Simulation summary

1. antiperovskite manganese nickel nitride: r2SCAN site magnetic moment (max.) 3.08 μB, magnetization 0.00 T, spin polarization ratio at the Fermi energy (absolute value) 0.00 %, energetic preference for ferromagnetism over the lowest-lying alternative ordering -42 meV per magnetic atom
2. SnIrO4 [Cmmm]: r2SCAN site magnetic moment (max.) 0.42 μB, magnetization 0.00 T, spin polarization ratio at the Fermi energy (absolute value) 0.00 %, energetic preference for ferromagnetism over the lowest-lying alternative ordering -6 meV per magnetic atom
3. CaV5O7 [Cmcm]: HSE06 site magnetic moment (max.) 2.13 μB, magnetization 0.09 T, energetic preference for ferromagnetism over the lowest-lying alternative ordering -204 meV per magnetic atom
4. orthorhombic Mg2Co5B4 [Pbam]: r2SCAN site magnetic moment (max.) 1.11 μB, magnetization 0.40 T, spin polarization ratio at the Fermi energy (absolute value) 46 %, energetic preference for ferromagnetism over the lowest-lying alternative ordering 18 meV per magnetic atom
5. Cu3MgFe2O8 [R-3m]: r²SCAN+U site magnetic moment (max.) 3.71 μB, magnetization 0.41 T, spin polarization ratio at the Fermi energy (absolute value) 100 %, energetic preference for ferromagnetism over the lowest-lying alternative ordering -179.8 meV per magnetic atom
6. hexagonal RbNiH3 [P6_3/mmc]: r2SCAN site magnetic moment (max.) 0.81 μB, magnetization 0.00 T, energetic preference for ferromagnetism over the lowest-lying alternative ordering -101 meV per magnetic atom
7. tetragonal FeNi5P [P4/mmm]: r2SCAN site magnetic moment (max.) 3.37 μB, magnetization 0.00 T, spin polarization ratio at the Fermi energy (absolute value) 0.00 %, energetic preference for ferromagnetism over the lowest-lying alternative ordering -22 meV per magnetic atom
8. Fe6GeB2 [C2/m]: r2SCAN site magnetic moment (max.) 2.77 μB, magnetization 1.80 T, spin polarization ratio at the Fermi energy (absolute value) 24 %, energetic preference for ferromagnetism over the lowest-lying alternative ordering 17 meV per magnetic atom
9. rhombohedral K2MnSn3O8 [R3m]: HSE06 site magnetic moment (max.) 4.17 μB, magnetization 0.00 T, energetic preference for ferromagnetism over the lowest-lying alternative ordering -2 meV per magnetic atom
10. monoclinic Ba2VO4 [P2_1/c]: r²SCANh (remark: the magnetic order is undecided) site magnetic moment (max.) 0.69 μB, magnetization 0.10 T, energetic preference for ferromagnetism over the lowest-lying alternative ordering -1 meV per magnetic atom
11. cubic Mn2VGa [Fm-3m]: r2SCAN site magnetic moment (max.) 3.38 μB, magnetization 0.93 T, spin polarization ratio at the Fermi energy (absolute value) 5 %; vs measured: ordered moment = -1.28 μB (for Mn, 295 K, neutron diffraction at room temperature), saturation moment per atom = 0.45 μB (polycrystal, 5 K, SQUID VSM magnetisation)
12. BaCoSi2 [Cmcm]: r2SCAN site magnetic moment (max.) 1.36 μB, magnetization 0.00 T, spin polarization ratio at the Fermi energy (absolute value) 0.00 %, energetic preference for ferromagnetism over the lowest-lying alternative ordering -36 meV per magnetic atom
13. monoclinic HfVO4 [P2/c]: r2SCAN (remark: the magnetic order is undecided) site magnetic moment (max.) 0.76 μB, magnetization 0.00 T, energetic preference for ferromagnetism over the lowest-lying alternative ordering -1 meV per magnetic atom
14. Ti3Ir3Al2 [R3m]: r2SCAN site magnetic moment (max.) 1.42 μB, magnetization 0.00 T, energetic preference for ferromagnetism over the lowest-lying alternative ordering -8 meV per magnetic atom
15. mawbyite (PbFe2(AsO4)2(OH)2): r²SCAN+U site magnetic moment (max.) 3.99 μB, magnetization 0.00 T, energetic preference for ferromagnetism over the lowest-lying alternative ordering -30 meV per magnetic atom
16. monoclinic MnSiB [P2_1/m]: r2SCAN (remark: the magnetic order is undecided) site magnetic moment (max.) 0.58 μB, magnetization 0.00 T, spin polarization ratio at the Fermi energy (absolute value) 0.00 %, energetic preference for ferromagnetism over the lowest-lying alternative ordering -4 meV per magnetic atom
17. hexagonal CeCuSi [P6_3/mmc]: r2SCAN (remark: the magnetic order is undecided) site magnetic moment (max.) 0.93 μB, magnetization 0.20 T, spin polarization ratio at the Fermi energy (absolute value) 78 %, energetic preference for ferromagnetism over the lowest-lying alternative ordering 7 meV per magnetic atom; vs measured: ordered moment = 1.25 μB (polycrystal, for Ce, 2.5 K, neutron powder diffraction), saturation moment per atom = 0.4 μB (powder, 4.2 K, magnetization to 35 T extrapolated to zero field)
18. hexagonal EuZnGe [P6_3/mmc]: r2SCAN site magnetic moment (max.) 6.82 μB, magnetization 1.20 T, spin polarization ratio at the Fermi energy (absolute value) 94 %, energetic preference for ferromagnetism over the lowest-lying alternative ordering 32 meV per magnetic atom; vs measured: saturation moment per atom = 2.333 μB (hexagonal ZrBeSi-type, single crystal, in a saturating field, 1.8 K, SQUID magnetometry)
19. MgTi2O4 [P41212]: r2SCAN site magnetic moment (max.) 0.65 μB, magnetization 0.00 T, energetic preference for ferromagnetism over the lowest-lying alternative ordering -12 meV per magnetic atom
20. tetragonal Sr3Ni2O6 [I4/mmm]: r2SCAN site magnetic moment (max.) 0.84 μB, magnetization 0.00 T, spin polarization ratio at the Fermi energy (absolute value) 0.00 %, energetic preference for ferromagnetism over the lowest-lying alternative ordering -5 meV per magnetic atom
21. monoclinic Pb2CrF7 [P2_1/c]: r²SCAN+U (remark: the magnetic order is undecided) site magnetic moment (max.) 2.39 μB, magnetization 0.244 T, energetic preference for ferromagnetism over the lowest-lying alternative ordering 0.0 meV per magnetic atom
22. rhombohedral Fe6CoGe [R3m]: r2SCAN site magnetic moment (max.) 2.86 μB, magnetization 2.13 T, spin polarization ratio at the Fermi energy (absolute value) 39 %, energetic preference for ferromagnetism over the lowest-lying alternative ordering 45 meV per magnetic atom
23. monoclinic Fe13Co2 [C2/m]: r2SCAN site magnetic moment (max.) 2.86 μB, magnetization 2.54 T, spin polarization ratio at the Fermi energy (absolute value) 63 %, energetic preference for ferromagnetism over the lowest-lying alternative ordering 106.4 meV per magnetic atom
24. tetragonal Ni3Zn [I4/mmm]: r2SCAN site magnetic moment (max.) 0.72 μB, magnetization 0.41 T, spin polarization ratio at the Fermi energy (absolute value) 62 %, energetic preference for ferromagnetism over the lowest-lying alternative ordering 33.7 meV per magnetic atom
25. trigonal Mn5Co6Ga [P-3m1]: r2SCAN site magnetic moment (max.) 3.14 μB, magnetization 0.00 T, spin polarization ratio at the Fermi energy (absolute value) 0.00 %, energetic preference for ferromagnetism over the lowest-lying alternative ordering -4 meV per magnetic atom
26. hexagonal Co7Zn [P-6m2]: r2SCAN site magnetic moment (max.) 1.90 μB, magnetization 1.63 T, spin polarization ratio at the Fermi energy (absolute value) 54 %, energetic preference for ferromagnetism over the lowest-lying alternative ordering 117 meV per magnetic atom
27. trigonal HfMnSb2 [P-3m1]: PBEsol site magnetic moment (max.) 3.07 μB, magnetization 0.44 T, spin polarization ratio at the Fermi energy (absolute value) 2 %, energetic preference for ferromagnetism over the lowest-lying alternative ordering 9 meV per magnetic atom
28. rhombohedral BaNi4O8 [R-3m]: r²SCAN+U site magnetic moment (max.) 1.67 μB, magnetization 0.00 T, energetic preference for ferromagnetism over the lowest-lying alternative ordering -2 meV per magnetic atom
29. monoclinic NaFeTi3O8 [Cm]: HSE06 site magnetic moment (max.) 3.92 μB, magnetization 0.00 T, energetic preference for ferromagnetism over the lowest-lying alternative ordering -89 meV per magnetic atom
30. monoclinic Fe3(SO4)4·2H2O [P2_1/c]: r²SCAN+U site magnetic moment (max.) 4.05 μB, magnetization 0.00 T, energetic preference for ferromagnetism over the lowest-lying alternative ordering -11 meV per magnetic atom
31. monoclinic lithium ruthenate (Li2RuO3) [C2/m]: r2SCAN (remark: the magnetic order is undecided) site magnetic moment (max.) 0.58 μB, magnetization 0.00 T, spin polarization ratio at the Fermi energy (absolute value) 0.00 %, energetic preference for ferromagnetism over the lowest-lying alternative ordering -1 meV per magnetic atom
32. monoclinic NaMn16O32 [Pm]: r²SCAN+U (remark: the magnetic order is undecided) site magnetic moment (max.) 3.14 μB, magnetization 0.28 T, energetic preference for ferromagnetism over the lowest-lying alternative ordering -9 meV per magnetic atom